Calculated properties

Mg<sub>3</sub>Hg<sub>2</sub>Be<sub>5</sub>F<sub>20</sub> in Fddd, #70; r²SCAN; magnetization M 0.00 μ_B/atom
KTlIn2Ta3WO12 in P-1, (010) surface; r²SCAN; E<sub>surf</sub> 0.76 J m-2
SrPb<sub>2</sub>TeSe<sub>2</sub> in P-3m1, #164; DD-r²SCANH with spin-orbit coupling; DD-r²SCANH E<sub>g</sub>(min. direct) − E<sub>g</sub>(fundamental) 0.00 eV
TiSiO4 in Pnma; r²SCAN; formation energy from the elements -3.08 eV per atom
Zr<sub>5</sub>Ge<sub>3</sub> in P6<sub>3</sub>/mcm, #193, helium interstitial defect; r²SCAN; He binding energy (one added atom) -2.01 eV; lattice volume expansion due to a single helium interstitial 4.4 Å³; change in total magnetic moment of the cell on adding one He atom 0.00 μ_B
HfMo<sub>7</sub> in C2/m, #12, (111) surface; r²SCAN; E<sub>surf</sub> 3.12 J m-2
Sr<sub>6</sub>Gd<sub>12</sub>Al<sub>12</sub>O<sub>41</sub> in Cm, #8; HSE06; calculated bandgap 1.26 eV
BaSrGeO<sub>4</sub> in Pnma, #62; r²SCAN; calculated bandgap 4.38 eV
LiNi<sub>5</sub>Sn<sub>3</sub> in P6<sub>3</sub>22, #182, (11-22) surface; r²SCAN; E<sub>surf</sub> 1.15 J m-2
manganese arsenide in F-43m, #216; r²SCAN; average volume per atom 23.4 Å^3/atom; vs experimental value: MnAs (Pnma): volume 16.73 Å³/atom (diffraction)
Y<sub>3</sub>Ni<sub>2</sub>RhSb<sub>3</sub> in Pnma, #62; r²SCAN; calculated bandgap 0.00 eV
RbNbB<sub>2</sub>O<sub>6</sub> in Pna2<sub>1</sub>, #33; r²SCAN; magnetization M 0.00 μ_B/atom
RbZr<sub>2</sub>SeS<sub>3</sub> in Cmcm, #63; r²SCAN+rVV10; ρ<sub>calc</sub> 3.76 g/cm³; energy above the convex hull of competing phases 76 meV/atom; cohesive energy 5.24 eV per atom; density of states at the Fermi energy 0.23 per eV per atom
KHf<sub>20</sub>Ta<sub>6</sub>C<sub>24</sub>Se<sub>4</sub> in P2/m, #10, (010) surface; learned potential, on a structure that it relaxed and DFT didn't; E<sub>ads</sub>(O) from an ML potential on its own relaxed geometry without DFT relaxation -2.18 eV
La<sub>2</sub>Th<sub>3</sub>CN<sub>4</sub> in R-3m, #166, (10-110) surface; r²SCAN (remark: on (1 0 −1 10), N next to La and Th, H to N); DFT-r2SCAN energy of side-by-side NH<sub>3</sub> dissociation products -1.08 eV
AcSi in Cmcm, #63; r²SCAN; average volume per atom 28.9 Å^3/atom
KNa<sub>2</sub>Sb in Fm-3m, #225; r²SCAN+rVV10; rigidity modulus 16 GPa; modulus of elasticity 39 GPa
Pb2Ru2O7 in Fd-3m; r²SCAN; largest atomic magnetic moment 0.95 μ_B; magnetization 0.00 T; magnitude of the spin polarization at the Fermi level 0.00 %; energy advantage of parallel spin alignment over the best alternative arrangement -17 meV per magnetic atom
GaAl(NH<sub>3</sub>)Se<sub>3</sub> in P2<sub>1</sub>, #4, (001) surface; r²SCAN+rVV10; ionisation energy 3.27 eV
Sc5Ge4 in Pnma, (100) surface; r²SCAN; workfunction 3.70 eV
ThV<sub>2</sub>SiCP in P4/mmm, #123; r²SCAN; average volume per atom 14.7 Å^3/atom
Ni<sub>2</sub>Si<sub>3</sub>P<sub>3</sub> in R-3, #148, helium interstitial defect; r²SCAN; He binding energy (one added atom) -0.19 eV; lattice volume expansion due to a single helium interstitial 1.1 Å³; change in total magnetic moment of the cell on adding one He atom 0.00 μ_B
Sr<sub>4</sub>O<sub>3</sub>F<sub>2</sub> in R-3m, #166; r²SCAN; formation energy from the elements -3.35 eV per atom
LiHf<sub>2</sub>S<sub>4</sub> in Fd-3m, #227, (100) surface; r²SCAN+rVV10; E<sub>surf</sub> 0.81 J m-2